We ran GGA-PBEsol on B₃GaSb₄ (space group Amm2) and found that its compression modulus is 85 GPa.
When Sc2YN3 (space group P-3m1) is calculated with GGA-PBEsol, the compression modulus is 192 GPa.
Measurements on CW (P-6m2) find a bulk modulus of 384 GPa (CW-type (Bh), given as compressive modulus). We ran r²SCAN on hexagonal CW and found that its compression modulus is 399 GPa.
We ran DFT-LDA on GaLiS₂ (space group P3m1) and found that its compression modulus is 48 GPa.
When L10 PdPt is calculated with PET-OMat-S (machine-learned potential), the compression modulus is 204 GPa.
We ran GGA-PBE on As₂Os (space group Pnnm) (on the lattice of FeAs2) and found that its compression modulus is 294 GPa.
We ran CHGNet 0.3.0 (machine-learned potential) on O₄TaTi (space group I4̄m2) and found that its compression modulus is 113 GPa.
Experimentally, Ag2Te (monoclinic beta-Ag2Te, P21/c) has a bulk modulus of 66.48 GPa (powder, 300 K, high-pressure XRD). When Ag₂Te (space group Cmce) is calculated with GGA-PBEsol, the compression modulus is 68 GPa.
When RuSb₄ (space group P1̄) is calculated with PET-OMAD-S (machine-learned potential), the compression modulus is 85 GPa.
We ran MACE-MPA-0 (machine-learned potential) on PtZn2 (space group Fm-3m) and found that its compression modulus is 101 GPa.
When CaNiO2 (space group R-3m) is calculated with rigid-ion Morse (force field) (remark: doubtful: it relaxed to a cell whose proportions differ from the given one's by over 8%), the compression modulus is 145 GPa.
When zincblende GeSi is calculated with GFN1-xTB (tight binding), the compression modulus is 76 GPa.
We ran GGA-PBEsol on Hf4CN3 (space group Pm-3m) and found that its compression modulus is 285 GPa.
We ran PET-MAD-S 1.6 (machine-learned potential) on PSe₃Y₄ (space group Pm3̄m) and found that its compression modulus is 74 GPa.
Experimentally, unstrained CTh (Fm-3m) has a bulk modulus of 125 GPa. When CTh (space group Fm3̄m) (on the lattice of ThN) is calculated with MACE-MPA-0 (machine-learned potential), the compression modulus is 193 GPa.
We ran GGA-PBEsol on InGa3Al2P6 (space group R3) and found that its compression modulus is 81 GPa.
When Al₂SSe (space group R3m) is calculated with PET-OMat-S+D3(BJ) (machine-learned potential), the compression modulus is 32 GPa.
We ran PET-MAD-S 1.6 (machine-learned potential) on CdCs₂H₆Pb (space group Fm3̄m) and found that its compression modulus is 30 GPa.
When BrCl₂Cu₃ (space group I4/mmm) is calculated with GFN1-xTB (tight binding), the compression modulus is 78 GPa.
Experiment gives AlO4P (berlinite, P3121) a bulk modulus of 29.3 GPa (298 K, adiabatic, constant electric field). We ran GGA-PBEsol on AlO₄P (space group I4̄) and found that its compression modulus is 19 GPa.
We ran PET-OMAD-S (machine-learned potential) on K₅RbS₆ (space group Amm2) and found that its compression modulus is 20 GPa.
We ran GGA-PBE on Al2AsSb (space group P-4m2) and found that its compression modulus is 57 GPa.
When HgMgS₂ (space group P3m1) is calculated with DFT-LDA, the compression modulus is 68 GPa.
Measurements on FK (Fm-3m) find a bulk modulus of 31.7 GPa (295 K, average of room-temperature measurements in Landolt-Börnstein). We ran MACE-MPA-0+D3(BJ) (machine-learned potential) on B1 FK and found that its compression modulus is 31 GPa.